First-principles data

Ni2SeTe [P-6m2] by GGA-PBE → near-Fermi-level density of states (DOS, window half-width ≈ 0.2 eV) 0.657 states/eV per atom, Fermi-surface average of v_F 4.138 10⁵ m/s
PdPtSi [P-62m], on the lattice of PdNiSi by DFT-LDA → near-Fermi-level density of states (DOS, window half-width ≈ 0.2 eV) 0.149 states/eV per atom
OSeTa [Cmmm] by GGA-PBE → near-Fermi-level density of states (DOS, window half-width ≈ 0.2 eV) 0.503 states/eV per atom
B6LuMg2 [Cmmm] by GGA-PBEsol → near-Fermi-level density of states (DOS, window half-width ≈ 0.2 eV) 0.184 states/eV per atom
N2RuW [P3m1], at 10 GPa by rSCAN → near-Fermi-level density of states (DOS, window half-width ≈ 0.2 eV) 0.555 states/eV per atom
tetragonal O3RuSr [I4/mcm] by vdW-DF-C09 → near-Fermi-level density of states (DOS, window half-width ≈ 0.2 eV) 0.592 states/eV per atom, near-E_F spin polarization -16.05 %, largest atomic spin magnetic moment 0.998 μ_B; vs measured: O3RuSr (Pnma): ordered moment = 1.4 μB (for Ru, neutron powder diffraction)
NbSe2, two-dimensional (2D) nanosheet by GFN1-xTB (tight binding) → near-Fermi-level density of states (DOS, window half-width ≈ 0.2 eV) 1.599 states/eV per atom, average in-plane Young's modulus of the sheet 3.55 N/m
Co2Fe3Mn [P4/mmm] by GGA-PBEsol → near-Fermi-level density of states (DOS, window half-width ≈ 0.2 eV) 0.887 states/eV per atom, near-E_F spin polarization 15.96 %, largest atomic spin magnetic moment 2.802 μ_B
P [Cmce], at 2 GPa by DFT-LDA → near-Fermi-level density of states (DOS, window half-width ≈ 0.2 eV) 0.120 states/eV per atom
delta-H2Ti, at 4.5 GPa by BLYP → near-Fermi-level density of states (DOS, window half-width ≈ 0.2 eV) 0.605 states/eV per atom, Fermi-surface average of v_F 1.860 10⁵ m/s
GePdPt3Si3 [Pm] by r2SCAN meta-GGA → near-Fermi-level density of states (DOS, window half-width ≈ 0.2 eV) 0.237 states/eV per atom
Ag3Ta [Pm-3m], at the lattice parameters of TaRu3 by PBE+SOC → near-Fermi-level density of states (DOS, window half-width ≈ 0.2 eV) 1.521 states/eV per atom, Fermi-surface average of v_F 1.930 10⁵ m/s